With PET-OMat-S (machine-learned potential), we obtain for hexagonal ordered Ta₀.₅Nb₀.₅C in P6̄m2 a VRH shear modulus G of 133.5 GPa, an aggregate Young's modulus Y (VRH) of 346.6 GPa, a C11 of 497.9 GPa, a C12 of 154.2 GPa, a C13 of 200.7 GPa and a C33 of 468.2 GPa.
Calculations on zinc blende Si₀.₅Ge₀.₅ with PET-OMat-S (machine-learned potential) yield a VRH shear modulus G of 53.19 GPa, an aggregate Young's modulus Y (VRH) of 128.2 GPa, a C11 of 125.0 GPa, a C12 of 46.08 GPa, a C44 of 64.96 GPa and a Poisson's ratio (Voigt–Reuss–Hill average) of 0.205.
With MACE-MPA-0 (machine-learned potential), we obtain for HfPtSi2 in Pmn21 a VRH shear modulus G of 36.03 GPa and an aggregate Young's modulus Y (VRH) of 100.3 GPa.
In experiments on Se (amorphous), the Young's modulus is 9.86 GPa (ultrasonic sound velocity) and the Poisson's ratio is 0.322 (293 K). In experiments on Se (gray, P3121), the shear modulus is 6.46 GPa. With DFT-LDA, we obtain for monoclinic Se in C2 (remark: doubtful: it relaxed to a cell whose proportions differ from the given one's by over 8%) a VRH shear modulus G of 26.28 GPa, an aggregate Young's modulus Y (VRH) of 64.39 GPa and a Poisson's ratio (Voigt–Reuss–Hill average) of 0.225.
Experimentally, Ti0.75Nb0.25C (alloy, Fm-3m) has a Young's modulus of 497 GPa (nanoindentation). With MACE-MPA-0 (machine-learned potential), we obtain for Ti3NbC4 in Pm-3m a VRH shear modulus G of 202.2 GPa, an aggregate Young's modulus Y (VRH) of 490.2 GPa, a ΔH_mix relative to TiC (Fm3̄m) and NbC (Fm3̄m) of -21.20 meV/atom, a Poisson's ratio (Voigt–Reuss–Hill average) of 0.212, a polycrystalline P-wave velocity of 9.918 km/s and a shear sound speed (polycrystalline) of 5.994 km/s.
With GGA-PBE, we obtain for monoclinic ordered Hg₀.₅Zn₀.₅S in Cm a VRH shear modulus G of 22.63 GPa, an aggregate Young's modulus Y (VRH) of 60.18 GPa and a Poisson's ratio (Voigt–Reuss–Hill average) of 0.330.
With SevenNet-l3i5 (machine-learned potential), we obtain for InGa2Al2As5 in Cm a VRH shear modulus G of 28.93 GPa, an aggregate Young's modulus Y (VRH) of 74.63 GPa and a largest normal-mode wavenumber at the simulation cell's Brillouin-zone center of 337.5 cm⁻¹.
Calculations on orthorhombic Lu₂N₅Sc₃ in Immm with GGA-PBE yield a VRH shear modulus G of 152.9 GPa and an aggregate Young's modulus Y (VRH) of 364.4 GPa.
With SevenNet-l3i5+D3(BJ) (machine-learned potential), we obtain for monoclinic PtS₄Se₂Sn₂ in C2/m a VRH shear modulus G of 21.25 GPa and an aggregate Young's modulus Y (VRH) of 53.69 GPa.
With PET-OMAD-S (machine-learned potential), we obtain for monoclinic Al₃As₃GaSb in Cm a VRH shear modulus G of 34.14 GPa and an aggregate Young's modulus Y (VRH) of 86.48 GPa.
With EAM (force field), we obtain for TaW6 in Fmmm a VRH shear modulus G of 140.4 GPa, an aggregate Young's modulus Y (VRH) of 362.7 GPa, a Poisson's ratio (Voigt–Reuss–Hill average) of 0.292, a polycrystalline P-wave velocity of 5.024 km/s, a shear sound speed (polycrystalline) of 2.724 km/s and a Debye temperature ΘD from the average sound velocity of 358.4 K.
Calculations on monoclinic Al₂N₇Sc₄Y in C2/m with PET-OMAD-S (machine-learned potential) yield a VRH shear modulus G of 139.8 GPa, an aggregate Young's modulus Y (VRH) of 339.5 GPa, a largest normal-mode wavenumber at the simulation cell's Brillouin-zone center of 700.6 cm⁻¹ and a ΔH_mix relative to Y₃Sc₄N₇ (C2/m) and Al₃Sc₄N₇ (C2/m) of 70.34 meV/atom.
Calculations on rhombohedral Mn₃NiO₈Ti₂ in R3̄m with SevenNet-0 (machine-learned potential) (remark: not the ground state) yield a VRH shear modulus G of 46.66 GPa, an aggregate Young's modulus Y (VRH) of 126.9 GPa, a largest normal-mode wavenumber at the simulation cell's Brillouin-zone center of 705.9 cm⁻¹, a ΔH_mix relative to Ni₂TiO₄ (Fd3̄m) and Mn₂TiO₄ (Fd3̄m) of 2.713 meV/atom, a Poisson's ratio (Voigt–Reuss–Hill average) of 0.360 and a polycrystalline P-wave velocity of 6.833 km/s.
With GGA-PBE, we obtain for orthorhombic AsIn₃PSb in Imm2 a VRH shear modulus G of 24.01 GPa, an aggregate Young's modulus Y (VRH) of 61.48 GPa, a Poisson's ratio (Voigt–Reuss–Hill average) of 0.280, a Vickers hardness (empirical model) of 3.625 GPa, a polycrystalline P-wave velocity of 3.905 km/s and a shear sound speed (polycrystalline) of 2.157 km/s.
With PET-OMAD-S (machine-learned potential), we obtain for monoclinic Pb₇S₆Se in C2/m a VRH shear modulus G of 24.89 GPa, an aggregate Young's modulus Y (VRH) of 64.50 GPa, a Poisson's ratio (Voigt–Reuss–Hill average) of 0.296, a polycrystalline P-wave velocity of 3.312 km/s, a shear sound speed (polycrystalline) of 1.784 km/s and a Debye temperature ΘD from the average sound velocity of 199.8 K.
With GGA-PBE, we obtain for MgZnSiGeO6 in R3 a VRH shear modulus G of 84.95 GPa, an aggregate Young's modulus Y (VRH) of 218.9 GPa, a C11 of 369.9 GPa, a C12 of 140.2 GPa, a C13 of 72.88 GPa and a C33 of 273.6 GPa.
With DFT-LDA, we obtain for rhombohedral Bi₂GeI₂ in R3̄m a VRH shear modulus G of 16.20 GPa, an aggregate Young's modulus Y (VRH) of 41.11 GPa, a C11 of 68.21 GPa, a C12 of 20.48 GPa, a C13 of 15.90 GPa and a C33 of 38.09 GPa.
With PET-OMat-S (machine-learned potential), we obtain for orthorhombic CN₂Ti₂V in Immm a VRH shear modulus G of 169.3 GPa, an aggregate Young's modulus Y (VRH) of 421.3 GPa, a Poisson's ratio (Voigt–Reuss–Hill average) of 0.244, a polycrystalline P-wave velocity of 9.586 km/s, a shear sound speed (polycrystalline) of 5.578 km/s and a Debye temperature ΘD from the average sound velocity of 870.0 K.
With Stillinger-Weber (force field), we obtain for rhombohedral Cd₃HgSeTe₃ in R3m a VRH shear modulus G of 20.20 GPa, an aggregate Young's modulus Y (VRH) of 52.72 GPa, a C11 of 74.24 GPa, a C12 of 31.51 GPa, a C13 of 29.10 GPa and a C33 of 77.12 GPa.
With MACE-MPA-0 (machine-learned potential), we obtain for tetragonal AgCo₃ in I4/mmm a VRH shear modulus G of 55.59 GPa, an aggregate Young's modulus Y (VRH) of 150.0 GPa, a C11 of 197.3 GPa, a C12 of 159.5 GPa, a C13 of 137.7 GPa and a C33 of 228.8 GPa.
With MACE-MPA-0 (machine-learned potential), we obtain for orthorhombic Mo₅Ti₂ in Fmmm a VRH shear modulus G of 71.20 GPa, an aggregate Young's modulus Y (VRH) of 193.3 GPa and a Poisson's ratio (Voigt–Reuss–Hill average) of 0.357.
With MACE-MPA-0 (machine-learned potential), we obtain for cubic Cl₁₂Cs₄PbSn₃ in Im3̄m a VRH shear modulus G of 10.90 GPa, an aggregate Young's modulus Y (VRH) of 28.20 GPa, a largest normal-mode wavenumber at the simulation cell's Brillouin-zone center of 269.7 cm⁻¹, a Poisson's ratio (Voigt–Reuss–Hill average) of 0.293, a polycrystalline P-wave velocity of 3.276 km/s and a shear sound speed (polycrystalline) of 1.771 km/s.
With PET-OMat-S (machine-learned potential), we obtain for AuCuSn2 in Imm2 a VRH shear modulus G of 27.76 GPa, an aggregate Young's modulus Y (VRH) of 74.19 GPa, a Poisson's ratio (Voigt–Reuss–Hill average) of 0.336, a polycrystalline P-wave velocity of 3.437 km/s, a shear sound speed (polycrystalline) of 1.707 km/s and a Debye temperature ΘD from the average sound velocity of 204.5 K.
With SevenNet-0 (machine-learned potential), we obtain for trigonal MoN₂Ta in P3̄m1 a VRH shear modulus G of 134.1 GPa, an aggregate Young's modulus Y (VRH) of 358.5 GPa, a C11 of 552.3 GPa, a C12 of 291.4 GPa, a C13 of 201.4 GPa and a C33 of 810.7 GPa.
Calculations on cubic ordered Sn₀.₅Ge₀.₅ in F4̄3m with PET-OMat-S (machine-learned potential) yield a VRH shear modulus G of 26.95 GPa, an aggregate Young's modulus Y (VRH) of 66.96 GPa, a C11 of 67.46 GPa, a C12 of 31.23 GPa, a C44 of 35.17 GPa and a Poisson's ratio (Voigt–Reuss–Hill average) of 0.242.
With GGA-PBEsol, we obtain for MgCd3O4 in Pm-3m a VRH shear modulus G of 58.26 GPa, an aggregate Young's modulus Y (VRH) of 154.5 GPa, a Poisson's ratio (Voigt–Reuss–Hill average) of 0.326, a polycrystalline P-wave velocity of 5.627 km/s, a shear sound speed (polycrystalline) of 2.857 km/s and a Debye temperature ΘD from the average sound velocity of 412.2 K.
With PET-OMat-S (machine-learned potential), we obtain for monoclinic Co₄HfSi₄Zr in C2/m a VRH shear modulus G of 98.94 GPa, an aggregate Young's modulus Y (VRH) of 250.8 GPa, a Poisson's ratio (Voigt–Reuss–Hill average) of 0.268, a polycrystalline P-wave velocity of 6.395 km/s, a shear sound speed (polycrystalline) of 3.603 km/s and a Debye temperature ΘD from the average sound velocity of 501.7 K.
With GGA-PBEsol, we obtain for monoclinic GeN₄SiZn₂ in Pc a VRH shear modulus G of 107.6 GPa, an aggregate Young's modulus Y (VRH) of 272.4 GPa and a Poisson's ratio (Voigt–Reuss–Hill average) of 0.266.
With PBE+D3(BJ), we obtain for LaYGeI2 in R3m a VRH shear modulus G of 15.82 GPa, an aggregate Young's modulus Y (VRH) of 39.49 GPa, a C11 of 64.59 GPa, a C12 of 17.78 GPa and a C13 of 12.28 GPa.
Experiment gives CsCl (Pm-3m) a shear modulus of 9.91 GPa (CsCl structure, polycrystal, 298 K, Voigt-Reuss-Hill average of single-crystal constants, from single-crystal elastic constants), a Young's modulus of 25 GPa (cubic, polycrystal, 293 K), a C11 of 36.44 GPa (single crystal, 298 K), a C12 of 8.82 GPa (CsCl type, single crystal, 298 K), a C44 of 8.04 GPa (CsCl type, single crystal, 298 K) and a Poisson's ratio of 0.27 (cubic, 293 K, polycrystal average from single-crystal data). Calculations on CsCl in Pm-3m with PBE+D3(BJ) yield a VRH shear modulus G of 10.10 GPa, an aggregate Young's modulus Y (VRH) of 25.26 GPa, a C11 of 36.53 GPa, a C12 of 7.02 GPa, a C44 of 7.81 GPa and a Poisson's ratio (Voigt–Reuss–Hill average) of 0.250.
With PET-MAD-S 1.6 (machine-learned potential), we obtain for rhombohedral AlInNSb in R3m a VRH shear modulus G of 25.94 GPa, an aggregate Young's modulus Y (VRH) of 69.11 GPa, a C11 of 101.2 GPa, a C12 of 46.21 GPa, a C13 of 46.73 GPa and a C33 of 142.9 GPa.
Calculations on cubic Ag₃Fe in Pm3̄m with EAM (force field) (remark: not the ground state) yield a VRH shear modulus G of 46.62 GPa, an aggregate Young's modulus Y (VRH) of 125.1 GPa, a largest normal-mode wavenumber at the simulation cell's Brillouin-zone center of 204.7 cm⁻¹, a ΔH_mix from the Fm3̄m end members Ag and Fe of -14.67 meV/atom, a Poisson's ratio (Voigt–Reuss–Hill average) of 0.342 and a polycrystalline P-wave velocity of 4.438 km/s.